Simulation summary

V4Pd3Pt [Fmm2], on the lattice of Ti4Pd3Pt; SOGGA; electronic density of states near the Fermi level (within about 0.2 eV): 1.219 states/eV per atom; spin polarisation near the Fermi level: -17.02 %; highest spin moment of any atom: 0.442 μ_B
hafnium tantalum selenide Hf2TaSe6 [R-3, No. 148], -0.8% (0001) biaxial strain; HSE06+D3(BJ); calculated band-gap energy: 0.0 eV
silver aluminum tin telluride AgAlSnTe4 [I-4, No. 82]; BEEF-vdW; effective mass of electrons: 0.41 m_e
ZnAl4P4S [R3m]; HSE06; theoretical density: 2.677 g/cm3; mean NN distance: 2.340 Å; a-axis lattice constant: 3.867 Å; c-axis length: 47.31 Å; P-site bond length averaged over the 4 nearest neighbours: 2.365 Å
Nb2MoSe4Te2 [P-6m2, No. 187]; r2SCAN+rVV10; theoretical density: 6.563 g/cm3; mean NN distance: 2.643 Å; a-axis lattice constant: 3.489 Å; c-axis length: 20.47 Å; Nb-site bond length averaged over the 6 nearest neighbours: 2.608 Å
NaSrTiBiO6 [F-43m, No. 216], fixed NaSrZrBiO6 cell; r2SCAN; mean NN distance: 2.200 Å; Ti-site bond length averaged over the 6 nearest neighbours: 2.003 Å
Mn2IrRh2PtAl2 [P-4m2, No. 115], 100% unlike-species pairs, P-4m2 ordering; r2SCAN+rVV10; magnetic moment per atom: 1.1 μ_B/atom
gray As, -2.4% (0001) biaxial strain; r2SCAN+D3(BJ); calculated band-gap energy: 0.0 eV; vs lab value: unstrained As (Cmce): band gap = 0.29 eV (quoted from a scanning tunnelling study)
Fe7Pd9 intermetallic [I4/mmm, No. 139], +0.5% (110) biaxial strain; r2SCAN (remark: not the ground state); magnetic moment per atom: 0.3 μ_B/atom
zirconium indium cadmium carbide Zr4InCdC2 [P-6m2, No. 187]; PET-MAD-S 1.6 (machine-learned potential); formation energy per atom: -0.8 eV atom⁻¹
MoRuIrO6 [P-3m1]; r2SCAN; a-axis lattice constant: 3.489 Å; c-axis length: 16.64 Å; theoretical density: 9.188 g/cm3; mean NN distance: 2.086 Å; shortest Ru nearest-neighbour distance: 2.065 Å; maximum first-shell Ru–neighbour separation r_max: 2.129 Å
Ni2BiCuIn8 [P422]; optPBE-vdW; electronic density of states near the Fermi level (within about 0.4 eV): 0.511 states/eV per atom
Ru2IrCo3Ni2 [Pmmm]; PBEsol; magnetic moment per atom: 0.7 μ_B/atom
indium tantalum oxide InTaO4 [Cmcm, No. 63], under biaxial strain of -2.4% in the (001) plane, other dimensions fixed; PBEsol; harmonic mean of the directional hole effective masses: 1.418 m_e; energy relative to the unstrained structure: 10.44 meV per atom; direction-averaged in-plane stress σ_ip (positive for tension): -4.824 GPa
Ti4SnSiC2 [P-6m2, No. 187]; PET-OMat-S (machine-learned potential); incompressibility: 147 GPa
β-Mg2SiO4, +2.4% (001) biaxial strain; PET-OMAD-S (machine-learned potential); average volume per atom: 10 A^3/atom; vs lab value: unstrained Mg2SiO4 (Imma): volume = 9.63 Å³/atom (diffraction)